Task: estimate the r²SCAN result for the (110) facet of zinc-blende SnC in F-43m (hydrogen-terminated film, 8.9 Å thick).
Answer: ionization energy 4.66 eV

Task: estimate the PBE0@PBE result for a 2D form of paralaurionite (HPbOCl) (2-layer).
Answer: ionization energy 6.98 eV

Task: estimate the PBE result for the (010) facet of monoclinic HfO2 in P2_1/c (7.8 Å thick film).
Answer: ionization energy 3.79 eV

Experimentally, Cu2SnS3 (Cc) has an ionisation energy of 5.18 eV (powder, photoemission yield spectroscopy).
Q: What does SCAN give for the (010) facet of mohite (Cu2SnS3) (17.1 Å thick film)?
A: The ionization energy is 5.08 eV.

Task: estimate the LDA result for a 2D form of monoclinic CoIrCl6 in C2 (2-layer).
Answer: ionization energy 6.41 eV

Task: estimate the HSE06 result for a film, in (110) orientation, of InP (approx. thickness 8 Å, Bi instead of the outermost P) (remark: doubtful: the step to a band edge, which was taken from another method's bands, may not hold here).
Answer: ionization energy 3.85 eV

Q: What does r²SCAN give for the (110) surface of chalcopyrite CdGeAs2 in I-42d (8.4 Å film)?
A: The ionization energy is 5.22 eV.

Q: What does PBEsol give for a 2D form of WSSe (remark: doubtful)?
A: The ionization energy is 5.79 eV.

Task: estimate the PBEsol result for the (11-20) surface of GeSi2 in P3m1 (3.9 Å film, hydrogen-capped).
Answer: ionization energy 5.01 eV

Q: What does r²SCAN give for the (11-20) facet of rhombohedral NaLaOSe in R3m (8.0 Å thick film)?
A: The ionization energy is 4.83 eV.

Q: What does PBE give for the (11-20) facet of trigonal BaCd2Sb2 in P-3m1 (4.9 Å thick film)?
A: The ionization energy is 4.14 eV.

Task: estimate the WC result for the (010) facet of orthorhombic Li5AlO4 in Pmmn (9.6 Å thick film).
Answer: ionization energy 4.78 eV

Task: estimate the PBE+D3(BJ) result for a sheet of HfS3 in P21/m (1 layer).
Answer: ionization energy 5.88 eV

In the lab, CdSe (P63mc) shows an ionisation energy of 6.62 eV (photoemission).
Q: What does LDA give for the (10-10) facet of wurtzite CdSe in P6_3mc (11.1 Å thick film)?
A: The ionization energy is 5.79 eV.

Task: estimate the HSE06@PBE result for the (010) facet of monoclinic HfZrS4 in P2_1/c (6.3 Å thick film).
Answer: ionization energy 7.35 eV

Task: estimate the LDA result for a 2D form of rhombohedral BiAsSe2Te in R3m (2-layer) (remark: doubtful).
Answer: ionization energy 5.72 eV